DFT results

When ordered ScSi₀.₅Ge₀.₅Se₃ (space group #146) (biaxial ε∥ = -1.5%, (0001) plane) is calculated with r2SCAN+D3(BJ), the calculated direct band gap is 1.516 eV. As measured, unstrained Sr2CuInO3Se (P4/nmm) has a band gap of 1.88 eV (powder, diffuse reflectance). We ran GW (G0W0 from r2SCAN) on Sr2CuInO3Se (space group P4/nmm) (on the lattice of Sr2CuInO3S) and found that its calculated direct band gap is 1.738 eV. We ran rVV10 on Ge3Te4 (space group R-3m) and found that its calculated band gap is 0.00 eV. We ran SOGGA11 on SrAlSn3 (space group I4mm) and found that its density of states N(E) averaged over approximately EF ± 0.2 eV is 0.392 states/eV per atom. As measured, NiSi (Pnma) has a highest zone-centre phonon of 398 cm⁻¹ (film, Raman scattering at room temperature). When MnP-type NiSi (space group Pnma) (-2% uniaxial strain along [100]) is calculated with HSE06 (remark: without LO-TO splitting), the ω_max(Γ) is 421 cm-1. We ran PBEsol on zinc-blende Si₀.₅Ge₀.₅ (space group #216) (uniaxial strain ∥ [110]: -0.5%) and found that its average volume per atom is 21.2 Å^3/atom. When FeZnSn2O6 (space group R3) is calculated with LDA, the density of states N(E) averaged over approximately EF ± 0.2 eV is 0.514 states/eV per atom, the spin polarisation near the Fermi level is -95.14 % and the maximum local spin moment is 3.811 μ_B. We ran HSE03 on PtCoZnGa (space group #216) (remark: not the ground state) and found that its magnetic moment is 0.42 μB per atom.